GGA-PBEsol predicts that tetragonal intermetallic SrAg$_{5}$In in I$\bar{4}$m2, #119 has an elastic stiffness constant C$_{33}$ of 143.0 GPa, an elastic stiffness constant C$_{44}$ of 16.06 GPa, a ν (Hill average) of 0.363, a polycrystalline P-wave velocity of 3.546 km/s, an isotropic aggregate V$_{S}$ of 1.646 km/s and a Debye temperature from elastic constants of 202.5 K.
r²SCAN gives Mg2Pt3Si in R-3m an elastic stiffness constant C$_{33}$ of 314.6 GPa, an elastic stiffness constant C$_{44}$ of 47.60 GPa, a ν (Hill average) of 0.308, a polycrystalline P-wave velocity of 4.801 km/s, an isotropic aggregate V$_{S}$ of 2.527 km/s and a Debye temperature from elastic constants of 333.7 K.
GGA-PBEsol predicts that rhombohedral intermetallic Sc$_{4}$RhPt$_{2}$Zn in R$\bar{3}$m, #166 has an elastic stiffness constant C$_{33}$ of 207.4 GPa, an elastic stiffness constant C$_{44}$ of 48.47 GPa, a ν (Hill average) of 0.329, a polycrystalline P-wave velocity of 4.742 km/s, an isotropic aggregate V$_{S}$ of 2.394 km/s and a Debye temperature from elastic constants of 309.8 K.
GGA-PBEsol predicts that tetragonal intermetallic Ti$_{4}$RhAg in P4/mmm, #123 has an elastic stiffness constant C$_{33}$ of 174.8 GPa, an elastic stiffness constant C$_{44}$ of 89.42 GPa, a ν (Hill average) of 0.304, a polycrystalline P-wave velocity of 5.764 km/s, an isotropic aggregate V$_{S}$ of 3.059 km/s and a Debye temperature from elastic constants of 405.4 K.
GGA-PBEsol predicts that tetragonal intermetallic Rh$_{3}$Pt$_{12}$Cu in P4/mmm, #123 has an elastic stiffness constant C$_{33}$ of 375.0 GPa, an elastic stiffness constant C$_{44}$ of 114.5 GPa and a ν (Hill average) of 0.351.
GGA-PBEsol gives trigonal intermetallic ZnIr$_{2}$Sn$_{2}$ in P$\bar{3}$m1, #164 an elastic stiffness constant C$_{33}$ of 273.2 GPa, an elastic stiffness constant C$_{44}$ of 64.30 GPa, a ν (Hill average) of 0.343, a polycrystalline P-wave velocity of 4.277 km/s, an isotropic aggregate V$_{S}$ of 2.094 km/s and a Debye temperature from elastic constants of 267.6 K.
HSE gives trigonal Al1 In5 N4 P2 in P3m1, #156 an elastic stiffness constant C$_{33}$ of 212.6 GPa, an elastic stiffness constant C$_{44}$ of 34.25 GPa, a ν (Hill average) of 0.338 and an empirical-model Hv of 6.014 GPa.
GGA-PBEsol predicts that rhombohedral zirconium titanium nitride Zr$_{3}$Ti$_{4}$N$_{7}$ in R$\bar{3}$m, #166 has an elastic stiffness constant C$_{33}$ of 479.1 GPa, an elastic stiffness constant C$_{44}$ of 209.4 GPa and a ν (Hill average) of 0.238.
r²SCAN predicts that tetragonal barium strontium aluminum oxide Ba$_{2}$SrAlO in P4/mmm, #123 has an elastic stiffness constant C$_{33}$ of 65.21 GPa, an elastic stiffness constant C$_{44}$ of 25.57 GPa, a ν (Hill average) of 0.255, a polycrystalline P-wave velocity of 3.878 km/s, an isotropic aggregate V$_{S}$ of 2.223 km/s and a Debye temperature from elastic constants of 233.8 K.
GGA-PBEsol gives TaW4Mo4 in I4/mmm an elastic stiffness constant C$_{33}$ of 516.5 GPa, an elastic stiffness constant C$_{44}$ of 126.0 GPa, a ν (Hill average) of 0.293, a polycrystalline P-wave velocity of 5.610 km/s, an isotropic aggregate V$_{S}$ of 3.034 km/s and a Debye temperature from elastic constants of 402.6 K.
GGA-PBEsol gives ZrTiCu in P4/nmm an elastic stiffness constant C$_{33}$ of 169.8 GPa, an elastic stiffness constant C$_{44}$ of 59.88 GPa, a ν (Hill average) of 0.337, a polycrystalline P-wave velocity of 5.264 km/s, an isotropic aggregate V$_{S}$ of 2.613 km/s and a Debye temperature from elastic constants of 341.9 K.
GGA-PBEsol predicts that tetragonal intermetallic Pd$_{4}$Au$_{4}$Bi in I4/mmm, #139 has an elastic stiffness constant C$_{33}$ of 191.8 GPa, an elastic stiffness constant C$_{44}$ of 44.42 GPa, a ν (Hill average) of 0.404, a polycrystalline P-wave velocity of 3.665 km/s, an isotropic aggregate V$_{S}$ of 1.470 km/s and a Debye temperature from elastic constants of 194.1 K.
GGA-PBEsol predicts that tetragonal zirconium niobium nitride Zr$_{4}$NbN$_{4}$ in I4/m, #87 has an elastic stiffness constant C$_{33}$ of 484.6 GPa, an elastic stiffness constant C$_{44}$ of 113.6 GPa, a ν (Hill average) of 0.257, a polycrystalline P-wave velocity of 7.564 km/s, an isotropic aggregate V$_{S}$ of 4.329 km/s and a Debye temperature from elastic constants of 613.3 K.
GGA-PBEsol predicts that tetragonal intermetallic PtNi$_{2}$Cu$_{3}$Al$_{6}$ in I4mm, #107 has an elastic stiffness constant C$_{33}$ of 190.1 GPa, an elastic stiffness constant C$_{44}$ of 105.5 GPa and a ν (Hill average) of 0.327.
HSE gives WC-type vanadium nitride an elastic stiffness constant C$_{33}$ of 1055 GPa, an elastic stiffness constant C$_{44}$ of 317.1 GPa, a ν (Hill average) of 0.190, a polycrystalline P-wave velocity of 10.99 km/s, an isotropic aggregate V$_{S}$ of 6.800 km/s and a Debye temperature from elastic constants of 1104 K. As measured, VN (Fm-3m) has a Poisson's ratio of 0.256 (film, VRH average of measured elastic constants) and a Debye temperature of 420 K (calorimetric).
GGA-PBEsol predicts that hexagonal tungsten molybdenum carbide W$_{4}$Mo$_{3}$C$_{7}$ in P$\bar{6}$m2, #187 has an elastic stiffness constant C$_{33}$ of 948.6 GPa, an elastic stiffness constant C$_{44}$ of 301.5 GPa and a ν (Hill average) of 0.209.
GGA-PBEsol gives hexagonal intermetallic ScCuIn in P6$_{3}$/mmc, #194 an elastic stiffness constant C$_{33}$ of 105.2 GPa, an elastic stiffness constant C$_{44}$ of 49.79 GPa, a ν (Hill average) of 0.283, a polycrystalline P-wave velocity of 4.707 km/s, an isotropic aggregate V$_{S}$ of 2.588 km/s and a Debye temperature from elastic constants of 326.8 K.
HSE predicts that tetragonal intermetallic Mg$_{5}$Zr$_{4}$ in I4/mmm, #139 has an elastic stiffness constant C$_{33}$ of 82.35 GPa, an elastic stiffness constant C$_{44}$ of 63.35 GPa, a ν (Hill average) of 0.249, a polycrystalline P-wave velocity of 5.287 km/s, an isotropic aggregate V$_{S}$ of 3.057 km/s and a Debye temperature from elastic constants of 356.5 K.
GGA-PBEsol predicts that tetragonal intermetallic TiCo$_{2}$Al$_{3}$ in P4/mmm, #123 has an elastic stiffness constant C$_{33}$ of 210.3 GPa, an elastic stiffness constant C$_{44}$ of 139.8 GPa, a ν (Hill average) of 0.239, a polycrystalline P-wave velocity of 7.391 km/s, an isotropic aggregate V$_{S}$ of 4.330 km/s and a Debye temperature from elastic constants of 612.2 K.
GGA-PBEsol gives LaPdAuGe2 in P4/nmm an elastic stiffness constant C$_{33}$ of 164.2 GPa, an elastic stiffness constant C$_{44}$ of 53.49 GPa, a ν (Hill average) of 0.340, a polycrystalline P-wave velocity of 4.153 km/s, an isotropic aggregate V$_{S}$ of 2.047 km/s and a Debye temperature from elastic constants of 253.7 K.
GGA-PBEsol predicts that tetragonal intermetallic Ti$_{5}$MoCu$_{2}$ in I4/mmm, #139 has an elastic stiffness constant C$_{33}$ of 172.2 GPa, an elastic stiffness constant C$_{44}$ of 65.79 GPa, a ν (Hill average) of 0.374, a polycrystalline P-wave velocity of 5.504 km/s, an isotropic aggregate V$_{S}$ of 2.472 km/s and a Debye temperature from elastic constants of 337.5 K.
GGA-PBEsol predicts that hexagonal intermetallic MoNi$_{5}$ in P$\bar{6}$2m, #189 has an elastic stiffness constant C$_{33}$ of 426.9 GPa, an elastic stiffness constant C$_{44}$ of 65.26 GPa, a ν (Hill average) of 0.344, a polycrystalline P-wave velocity of 6.144 km/s, an isotropic aggregate V$_{S}$ of 2.996 km/s and a Debye temperature from elastic constants of 449.5 K.
GGA-PBEsol predicts that tetragonal strontium ruthenium nickel silicide SrRuNiSi$_{2}$ in I$\bar{4}$m2, #119 has an elastic stiffness constant C$_{33}$ of 103.8 GPa, an elastic stiffness constant C$_{44}$ of 84.67 GPa, a ν (Hill average) of 0.208, a polycrystalline P-wave velocity of 5.665 km/s, an isotropic aggregate V$_{S}$ of 3.441 km/s and a Debye temperature from elastic constants of 441.6 K.
GGA-PBEsol gives hexagonal intermetallic TiCu$_{2}$Al in P6$_{3}$/mmc, #194 an elastic stiffness constant C$_{33}$ of 280.8 GPa, an elastic stiffness constant C$_{44}$ of 69.82 GPa, a ν (Hill average) of 0.268, a polycrystalline P-wave velocity of 6.388 km/s, an isotropic aggregate V$_{S}$ of 3.598 km/s and a Debye temperature from elastic constants of 498.1 K.
GGA-PBEsol predicts that tetragonal calcium iridium gallium silicide CaIr$_{2}$GaSi in P4/nmm, #129 has an elastic stiffness constant C$_{33}$ of 229.6 GPa, an elastic stiffness constant C$_{44}$ of 49.24 GPa, a ν (Hill average) of 0.340, a polycrystalline P-wave velocity of 4.765 km/s, an isotropic aggregate V$_{S}$ of 2.347 km/s and a Debye temperature from elastic constants of 304.9 K.
HSE predicts that rhombohedral Cu3 S1 Te3 V1 in R3m, #160 has an elastic stiffness constant C$_{33}$ of 51.92 GPa, an elastic stiffness constant C$_{44}$ of 19.31 GPa, a ν (Hill average) of 0.243, a polycrystalline P-wave velocity of 3.242 km/s, an isotropic aggregate V$_{S}$ of 1.889 km/s and a Debye temperature from elastic constants of 213.4 K.
GGA-PBEsol gives hexagonal tantalum tungsten germanide TaWGe in P$\bar{6}$2m, #189 an elastic stiffness constant C$_{33}$ of 332.4 GPa, an elastic stiffness constant C$_{44}$ of 139.1 GPa, a ν (Hill average) of 0.302, a polycrystalline P-wave velocity of 5.058 km/s, an isotropic aggregate V$_{S}$ of 2.694 km/s and a Debye temperature from elastic constants of 357.7 K.
GGA-PBEsol gives ScAu4 in I4/m an elastic stiffness constant C$_{33}$ of 202.3 GPa, an elastic stiffness constant C$_{44}$ of 74.52 GPa, a ν (Hill average) of 0.352, a polycrystalline P-wave velocity of 3.745 km/s, an isotropic aggregate V$_{S}$ of 1.791 km/s and a Debye temperature from elastic constants of 232.2 K.
GGA-PBEsol gives trigonal intermetallic Mg$_{3}$RhPt$_{2}$ in P$\bar{3}$m1, #164 an elastic stiffness constant C$_{33}$ of 253.5 GPa, an elastic stiffness constant C$_{44}$ of 58.06 GPa, a ν (Hill average) of 0.290, a polycrystalline P-wave velocity of 4.604 km/s, an isotropic aggregate V$_{S}$ of 2.504 km/s and a Debye temperature from elastic constants of 337.4 K.
GGA-PBEsol predicts that tetragonal intermetallic Nb$_{2}$Pt in I4/mcm, #140 has an elastic stiffness constant C$_{33}$ of 454.5 GPa, an elastic stiffness constant C$_{44}$ of 95.97 GPa, a ν (Hill average) of 0.325, a polycrystalline P-wave velocity of 5.350 km/s, an isotropic aggregate V$_{S}$ of 2.724 km/s and a Debye temperature from elastic constants of 351.0 K.
GGA-PBEsol predicts that rhombohedral copper silver gallium oxide Cu$_{3}$AgGa$_{4}$O$_{8}$ in R$\bar{3}$m, #166 has an elastic stiffness constant C$_{33}$ of 481.8 GPa, an elastic stiffness constant C$_{44}$ of 27.52 GPa, a highest Gamma-point phonon wavenumber of the calculated cell of 690.7 cm-1, a ν (Hill average) of 0.339, a polycrystalline P-wave velocity of 6.080 km/s and an isotropic aggregate V$_{S}$ of 3.000 km/s.
HSE12 predicts that hexagonal hafnium gallium nitride Hf$_{3}$GaN$_{2}$ in P6$_{3}$/mmc, #194 has an elastic stiffness constant C$_{33}$ of 332.8 GPa, an elastic stiffness constant C$_{44}$ of 149.0 GPa and a ν (Hill average) of 0.213.